{"compound": "tetragonal SnCuO2 (tin copper oxide)", "space_group": "P4mm, #99", "system": "atomically thin sheet, 2 layers", "method": "PBE+D3(BJ)", "cleavage energy [J/m²]": 0.39}
{"compound": "S2 Sb2 Se1", "system": "atomically thin sheet", "method": "LDA", "remark": "doubtful", "electron affinity [eV]": 4.34}
{"compound": "tetragonal Ba4 Hf1 O12 Pb2 Zr1", "space_group": "I4/mmm, #139", "method": "SevenNet-l3i5 (machine-learned potential)", "volume [Å³ per atom]": 15.8}
{"compound": "orthorhombic ZrNiSi2 (zirconium nickel silicide)", "space_group": "Pmn2_1, #31", "system": "(100) facet, 7.7 Å film", "method": "PBE", "work function [eV]": 4.02}
{"compound": "orthorhombic Al3 As1 Sb2", "space_group": "Imm2, #44", "system": "(010) facet, 12.7 Å film", "method": "LDA", "ionization potential [eV]": 5.09}
{"compound": "trigonal LaYO3 (lanthanum yttrium oxide)", "space_group": "P3m1, #156", "system": "(11-20) facet, 5.7 Å film", "method": "HSE06@PBE", "calculated band gap [eV]": 3.88}
{"compound": "tetragonal CrB", "system": "(110) facet, 4.1 Å film", "method": "r2SCAN", "calculated band gap [eV]": 0.00, "measured": "bulk CrB (orthorhombic, Bf type, Cmcm): band gap 0 eV (metallic, no gap)"}
{"compound": "trigonal Al2 As1 Sb1", "space_group": "P3m1, #156", "system": "neutral native arsenic interstitial, 36-atom cell", "method": "PBEsol", "largest shift of a host atom [Å]": 1.403}
{"compound": "trigonal HfB2 (hafnium boride)", "space_group": "P-3m1, #164", "system": "neutral nitrogen interstitial, 54-atom cell", "method": "r2SCAN", "largest shift of a host atom [Å]": 0.455}
{"compound": "GeSc2Te4", "space_group": "I-4m2", "method": "PBE", "lattice constant a [Å]": 5.924, "lattice constant c [Å]": 11.73}
{"compound": "TiIrO4", "space_group": "I-4m2", "system": "(100) surface, 7.7 Å film", "method": "PBE", "calculated band gap [eV]": 0.00}
{"compound": "hexagonal WMoRu6 intermetallic", "space_group": "P-6m2, #187", "system": "neutral missing ruthenium atom (site 1 of 2), 24-atom cell", "method": "PBE", "density of states within about 0.4 eV of the Fermi level [states/eV per atom]": 1.016}
{"compound": "K2PtBr4", "space_group": "P4/mmm", "system": "neutral Pt-on-Br antisite, under +2.4% of biaxial strain in the (001) plane (on the ordered crystal's own axes), 28-atom cell, from the pure elements", "method": "MACE-MPA-0 (machine-learned potential)", "formation energy [eV]": 4.40}
{"compound": "SrSi6", "space_group": "Cmcm", "method": "PET-MAD-S 1.6 (machine-learned potential)", "volume [Å³ per atom]": 19.2}
{"compound": "CaBr2 (calcium bromide)", "system": "atomically thin sheet", "method": "HSE06", "calculated widest gap near the Fermi level [eV]": 6.459, "calculated gap between filled and empty levels [eV]": 6.459}
{"compound": "Ga2TeSe", "space_group": "Cm", "system": "sheet, 2 layers", "method": "PBE+D3(BJ)", "cleavage energy [J/m²]": 0.34}
{"compound": "orthorhombic AgMg2GaS4 (silver magnesium gallium sulfide)", "space_group": "Pmn2_1, #31", "method": "PBEsol", "lattice constant a [Å]": 8.003, "lattice constant b [Å]": 6.741, "lattice constant c [Å]": 6.456}
{"compound": "HfZr3O8", "space_group": "P-42m", "system": "neutral Cu interstitial, 24-atom cell, from the pure elements", "method": "MACE-MPA-0 (machine-learned potential)", "formation energy [eV]": 4.75}
{"compound": "tetragonal Li4SrN2 (lithium strontium nitride)", "space_group": "I4_1/amd, #141", "system": "(110) facet, 4.0 Å film", "method": "MACE-MPA-0 (machine-learned potential)", "surface energy [J/m²]": 1.29}
{"compound": "L12 MnPt3", "space_group": "Pm-3m", "system": "(111) surface, 8.9 Å film", "method": "PBE", "remark": "doubtful", "density of states within about 0.2 eV of the Fermi level [states/eV per atom]": 0.959, "spin polarisation near the Fermi level [%]": 1.60}
{"compound": "Ti2AlC MAX phase", "space_group": "P63/mmc", "system": "neutral Al-on-Ti antisite, 32-atom cell", "method": "LDA", "density of states within about 0.4 eV of the Fermi level [states/eV per atom]": 0.420}
{"compound": "orthorhombic Ru2Pt intermetallic", "space_group": "Immm, #71", "method": "PET-MAD-S 1.6 (machine-learned potential)", "formation energy [eV per atom]": 0.03}
{"compound": "rhombohedral AgScBr4 (silver scandium bromide)", "space_group": "R-3m, #166", "method": "PBE+D3(BJ)", "remark": "doubtful", "density of states within about 0.4 eV of the Fermi level [states/eV per atom]": 0.896}
{"compound": "rhombohedral As6 Ga3 In4 P1", "space_group": "R3m, #160", "method": "SevenNet-0 (machine-learned potential)", "bulk modulus [GPa]": 49}
{"compound": "ZrTiN", "space_group": "Pmn21", "method": "PET-MAD-S 1.6 (machine-learned potential)", "remark": "without LO-TO splitting", "highest zone-center phonon frequency [cm⁻¹]": 574}
{"compound": "Sc4InN5", "space_group": "R-3m", "system": "S substituting for N (site 3 of 3), 1 in 15", "method": "LDA", "calculated widest gap near the Fermi level [eV]": 0.377, "calculated gap between filled and empty levels [eV]": 0.000}
{"compound": "tetragonal IrRh2Sn intermetallic", "space_group": "I4/mmm, #139", "method": "PET-MAD-S 1.6 (machine-learned potential)", "shear modulus (Hill average) [GPa]": 90.56, "Young's modulus (Hill average) [GPa]": 238.5, "elastic constant C11 [GPa]": 297.4, "elastic constant C12 [GPa]": 164.2, "elastic constant C13 [GPa]": 173.2, "elastic constant C33 [GPa]": 340.6}
{"compound": "Re7B3", "space_group": "P63mc", "system": "S substituting for B, 16.7% S", "method": "rSCAN", "density of states within about 0.4 eV of the Fermi level [states/eV per atom]": 0.539}
{"compound": "monoclinic NaCrO2 (sodium chromium oxide)", "space_group": "C2/m, #12", "system": "cadmium incorporated on the sodium sublattice, 1 in 8", "method": "SCAN", "remark": "doubtful: it includes the strain energy of another functional's geometry", "substitution energy [eV]": 4.02}
{"compound": "cubic Na2CdPb intermetallic", "space_group": "F-43m, #216", "method": "PBEsol", "lattice constant a [Å]": 7.344, "measured": "a = 7.39 Å (diffraction)"}
{"compound": "RuNiSi", "space_group": "P-62m", "system": "(10-10) surface, 17.3 Å film", "method": "LDA", "density of states within about 0.2 eV of the Fermi level [states/eV per atom]": 1.093}
{"compound": "monoclinic C1 Ge2 Si2 Sn1", "space_group": "Cm, #8", "system": "(010) facet, 7.4 Å film", "method": "PBE", "ionization potential [eV]": 4.58}